Crystal; Symmetry; System; Functional; Remark; Result; experiment
BiAsSe3; R3m; -; TASK; -; hole effective mass mh* harmonically averaged over directions 0.489 m₀; -
FeCuN; P4/nmm; at 12 GPa; r²SCAN; -; lowest zone-center optical phonon frequency (negative if imaginary) 88.17 cm^-1; -
YAgSSe; P21; -; PBEsol; -; E_f -1.31 eV atom⁻¹; -
SrAuSi; P63/mmc; -; HISS; -; atomic volume 24.6 Å3/atom; -
CaBi2O4; R-3m; -; r2SCAN+rVV10; -; electron effective mass 1.19 m₀; -
LaNaOTe; P4/nmm; -; PBEsol; -; computed bandgap energy 2.08 eV; -
RbKNaSb; F-43m; -; HSE06; -; computed bandgap energy 1.27 eV; -
Au2HgSiS3Te; Cm; -; PBEsol; doubtful: it relaxed to a cell whose proportions differ from the given one's by over 8%; E_f -0.16 eV atom⁻¹; -
alpha-Ga4GeO8; C2/m; -; PBEsol; -; atomic volume 10.9 Å3/atom; volume 10.84 Å³/atom (diffraction)
AsPO2F6; P-1; at 2 GPa; r2SCAN+D3(BJ); -; lowest zone-center optical phonon frequency (negative if imaginary) 53.41 cm^-1; -
Hf2TiRu3Fe3Si3; Imm2; -; PBEsol; -; "Voigt–Reuss–Hill shear modulus 118.7 GPa; VRH-averaged elastic modulus E 306.1 GPa; Hill-averaged Poisson ratio 0.289; longitudinal wave velocity of the polycrystalline aggregate 6.269 km/s; speed of sound (shear waves, polycrystal) 3.416 km/s"; -
Ga3PAs2; Imm2; -; PBEsol; -; atomic volume 21.8 Å3/atom; -